First-principles data

With r2SCAN, we obtain for NaFe2Pd6 (C2/m) a maximum atomic magnetic moment μ_max of 3.44 μ_B, a μ0M of 0.70 T, a spin polarization ratio at the Fermi energy (absolute value) of 54 % and a lowest energy among non-FM spin configurations, referenced to FM of 11.4 meV per magnetic atom. With r2SCAN+rVV10, we obtain for Ba3P4 (Fdd2, orthorhombic) a heat of formation of -1.2 eV/atom. Calculations on Pd2SmSb2 (P4/nmm, tetragonal) with r2SCAN yield a heat of formation of -0.8 eV/atom. Calculations on Li3GaI6 (C2/m) with r2SCAN+rVV10 yield a volume of 37 Å³/atom. Calculations on Ir2RhSi (I4/mcm) with PBE yield a calculated density of 15.41 g cm⁻³, an energy above the convex hull of competing phases of 16 meV atom⁻¹, an E_coh per atom of 6.69 eV/atom and a DOS at the Fermi level of 0.61 per eV per atom. Calculations on MnCo2ZnO4 (Pm, monoclinic) with r2SCAN+U+rVV10 yield a net magnetic moment μ of 0.1 μB/atom. Calculations on NiRb2As2 (Cmcm, orthorhombic) with r2SCAN yield a volume of 30 Å³/atom. Calculations on MoGaO3 (R3c, rhombohedral) with r2SCAN+U yield a net magnetic moment μ of 0.6 μB/atom. Calculations on MgBiO2Br (P21/m, monoclinic) with vdW-DF3-opt2 yield a volume of 19 Å³/atom. With r2SCAN+rVV10, we obtain for Mn2PtVO6 (R3) a calculated density of 7.00 g cm⁻³, an energy above the convex hull of competing phases of 264 meV atom⁻¹ and an E_coh per atom of 5.31 eV/atom. Calculations on PtMgLiSb (F-43m, cubic) with PBE yield a volume of 18 Å³/atom. Calculations on bismuth(III) iodide (P42/m, tetragonal) with PBE yield a volume of 41 Å³/atom. In experiments on BiI3 (R-3), the volume is 42.23 Å³/atom (diffraction). Calculations on Na2ZnSiSe4 (I-4) with r2SCAN+rVV10 yield a net magnetic moment μ of 0.0 μB/atom. With HSE06, we obtain for CuBaSeF (P4/nmm, tetragonal) a net magnetic moment μ of 0.0 μB/atom. With GW (G0W0 from r2SCAN), we obtain for Be2B2O5 (Cmc21, orthorhombic) (start: r²SCAN) a computed E_gap of 11.1 eV. With r2SCAN, we obtain for IrRhSi (Pnma, orthorhombic) a computed E_gap of 0.0 eV. Calculations on TiCl2F (P42/mmc, tetragonal) with a test of r2SCAN+U+rVV10's magnetic order (no splitting calculated) yield a mean altermagnetic spin-splitting energy calculated with the HSE06 hybrid functional of 0.000 eV. With HSE06, we obtain for In2Zn2S5 (R3m, rhombohedral) a computed Eg (direct) of 0.71 eV. In experiments on it, the band gap is 2.5 eV (IIIa, 300 K, direct, E perpendicular to c, reflection). Calculations on UPtCsNSe (P4/nmm, tetragonal) with PBE yield a calculated density of 9.06 g cm⁻³, an energy above the convex hull of competing phases of 158 meV atom⁻¹, an E_coh per atom of 5.03 eV/atom and a DOS at the Fermi level of 1.22 per eV per atom. Calculations on barium metatitanate (P63/mmc, hexagonal) with r2SCAN yield a volume of 14 Å³/atom. Measurements on BaTiO3 (R3m) find a volume of 12.83 Å³/atom (diffraction). Calculations on YNiGaGe2 (Cmmm) with r2SCAN yield a heat of formation of -0.6 eV/atom. With r2SCAN+D4, we obtain for GeBr3 (C2/m, monoclinic) a heat of formation of -0.6 eV/atom. With HSE06, we obtain for KTlAg2S2 (P4/nmm) a computed Eg (direct) of 1.65 eV. With r2SCAN+rVV10, we obtain for VIrBa2S6 (P-3m1, trigonal) a net magnetic moment μ of 0.0 μB/atom. Calculations on Mn2MgLiS4 (P1, triclinic) with r2SCAN yield a maximum atomic magnetic moment μ_max of 3.83 μ_B, a μ0M of 0.00 T and a lowest energy among non-FM spin configurations, referenced to FM of -6 meV per magnetic atom. With r2SCAN, we obtain for Fe4BaKP4 (Cmmm, orthorhombic) a volume of 19 Å³/atom. With HSE06, we obtain for GaZn2CuS4 (I-4, tetragonal) a computed E_gap of 2.5 eV. Calculations on Co4BP3 (Pm, monoclinic) with r2SCAN yield a heat of formation of -0.4 eV/atom. With r2SCAN+U, we obtain for FeCoBi2O6 (P2/c, monoclinic) a calculated density of 7.42 g cm⁻³ and an energy above the convex hull of competing phases of 62 meV atom⁻¹. With r2SCAN, we obtain for NaTCM (P63/mmc, hexagonal) (spin-restricted) a computed Eg (direct) of 1.99 eV. With r2SCAN+rVV10, we obtain for BaNbO2F3 (P4/nmm) a net magnetic moment μ of 0.0 μB/atom. With r2SCAN+U, we obtain for MnTeO5 (P-1) a calculated density of 6.01 g cm⁻³ and an energy above the convex hull of competing phases of 90 meV atom⁻¹.